orthorhombic TaCrTe4 (No. 65); PBEsol; formation energy: -0.08 eV per atom
orthorhombic Bi2ZnSr2 (No. 72), -1.2% uniaxial strain along [001]; SevenNet-l3i5 (machine-learned potential); volume: 34.7 Å³ per atom
LaPd5 (P6/mmm), +3% biaxial strain in the (0001) plane; r²SCAN; volume: 19.1 Å³ per atom [expt.: unstrained LaPd5 (P6/mmm): volume 17.97 Å³/atom (diffraction)]
rhombohedral ordered AlP0.5As0.5 (No. 160); PET-OMat-S+D3(BJ) (machine-learned potential); shear modulus (Hill average): 42.86 GPa; Young's modulus (Hill average): 109.2 GPa; elastic constant C11: 146.5 GPa; elastic constant C12: 52.21 GPa; elastic constant C13: 42.45 GPa; elastic constant C33: 157.4 GPa
BaVO2S (P4/mmm); RPBE; density of states within about 0.2 eV of the Fermi level: 0.411 states/eV per atom; spin polarisation near the Fermi level: 97.22 %; largest spin moment on one atom: 1.088 μB
tetragonal Sn3HfS8 (No. 115), at 3 GPa; PBE+D3(BJ); volume: 21.1 Å³ per atom
trigonal Te (P3121), +2% uniaxial strain along [11-20], other dimensions held; LDA; energy relative to the unstrained cell: 1.622 meV/atom; uniaxial stress, positive in tension: 1.107 GPa
rhombohedral Al3TiO6 (No. 146), +1.5% biaxial strain in the (0001) plane; PBEsol; density of states within about 0.2 eV of the Fermi level: 0.502 states/eV per atom; spin polarisation near the Fermi level: 100 %; largest spin moment on one atom: 0.772 μB; energy relative to the unstrained cell: 5.993 meV/atom; mean in-plane stress, positive in tension: 7.119 GPa
monoclinic HfS3 (No. 11), +4.5% biaxial strain in the (001) plane; LDA; volume: 20.3 Å³ per atom
tetragonal TiHfPb2O6 (No. 87), -0.75% biaxial strain in the (001) plane; PBE; energy relative to the unstrained cell: 1.388 meV/atom; mean in-plane stress, positive in tension: -2.060 GPa
rhombohedral LaKTe2 (No. 166); LDA; formation energy: -1.50 eV per atom
trigonal ordered Zn0.5Hg0.5S (No. 156); HSE06@PBE; calculated band gap: 1.30 eV
Ge2Ga2Te5 (P-3m1), +1% biaxial strain in the (0001) plane; rev-vdW-DF2; strain normal to the (0001) plane: -1.281 %
SnGeSi (P3m1), -3% uniaxial strain along [11-20]; PET-OMAD-S (machine-learned potential); energy relative to the unstrained cell: 6.277 meV/atom; uniaxial stress, positive in tension: -2.635 GPa
cubic SnW3C (No. 221); SevenNet-l3i5 (machine-learned potential); formation energy: 0.33 eV per atom
orthorhombic Al4Pd3Ag3La2 (No. 38), -1.6% biaxial strain in the (100) plane; PBE; density of states within about 0.4 eV of the Fermi level: 0.515 states/eV per atom; energy relative to the unstrained cell: 4.841 meV/atom; mean in-plane stress, positive in tension: -2.552 GPa
Ba3GeTe4 (Pm-3m); PBEsol (remark: without LO-TO splitting); highest zone-center phonon frequency: 126 cm⁻¹
trigonal AlGa2In3N6 (No. 156), +1.5% shear strain between [11-20] and [1-100]; PBEsol (remark: doubtful: the differences between the cells may be largely numerical noise or rounding); hole mass (harmonic mean over directions): 0.259 m_e
tetragonal AlCuCo (No. 107); PBEsol; formation energy: -0.22 eV per atom
tetragonal SnRuSr2O6 (No. 87), at 10 GPa; PBE; net magnetic moment: 0.20 μB per atom
trigonal ordered NbS1.25Se0.75 (No. 156); r²SCAN (remark: doubtful); density of states within about 0.4 eV of the Fermi level: 0.673 states/eV per atom
Zr3BiN (Cmcm); optB88-vdW (remark: doubtful: it includes the strain energy of another functional's geometry); formation energy: -1.05 eV per atom
c-BP, -4.5% uniaxial strain along [111], other dimensions held; PBEsol; mean distance to the nearest neighbour: 1.897 Å; shortest distance from P to its first shell of neighbours: 1.897 Å; longest distance from P to its first shell of neighbours: 1.940 Å
Hf2RuNi (P4/mmm), -1% biaxial strain in the (001) plane; PBEsol; lattice constant a: 3.137 Å; lattice constant c: 6.442 Å; density: 13.53 g/cm³; mean distance to the nearest neighbour: 2.734 Å; shortest distance from Ru to its first shell of neighbours: 2.756 Å; longest distance from Ru to its first shell of neighbours: 2.756 Å
rock-salt HfN (Fm-3m); r²SCAN (remark: doubtful); mean Fermi velocity: 11.20 10⁵ m/s
trigonal GeBiGa3Te7 (No. 156), +1.5% biaxial strain in the (0001) plane; rVV10 (remark: doubtful: the average over energy may be far from the value at the Fermi level itself, and can even change the other way); density of states within about 0.4 eV of the Fermi level: 0.477 states/eV per atom
hexagonal CrC (No. 187), on the lattice of WC; PBEsol; mean distance to the nearest neighbour: 2.193 Å; mean distance from the Cr site to its 6 nearest neighbours: 2.193 Å
tetragonal V2TaO6 (No. 102); PBE+U; lattice constant a: 4.661 Å; lattice constant c: 9.191 Å
CdZnS2 (P-4m2), P222 order; Stillinger-Weber (force field); volume: 22.2 Å³ per atom
tetragonal PdPt2Co2Fe5 (No. 123); PBEsol; formation energy: -0.08 eV per atom
tetragonal TiHfSr2O6 (No. 123); AM05 (remark: doubtful); mean electron effective mass: 0.65 electron masses
cubic TiSrO3 (No. 221), -4.5% uniaxial strain along [111]; rigid-ion Morse (force field); volume: 11.8 Å³ per atom [expt.: unstrained TiSrO3 (Pm-3m): volume 11.85 Å³/atom (diffraction)]